Simulation summary

Calculations on ZrWMo$_{2}$N$_{4}$ (P2/m) (-1.5% [010] uniaxial strain) with DFT (PBEsol) yield a mean density of states in a window of roughly ±0.2 eV centred on E$_{F}$ of 0.439 states/eV per atom, a strain energy E$_{s}$ of 3.236 meV atom⁻¹ and a uniaxial stress σ (positive in tension) of -6.699 GPa.
With AM05, we obtain for MnP (P6$_{3}$/mmc) (remark: doubtful: it relaxed to a cell whose proportions differ from the given one's by over 8%) an atomic volume of 11.8 A^3/atom. Experimentally, MnP (Pnma) has a volume of 12.34 Å³/atom (diffraction).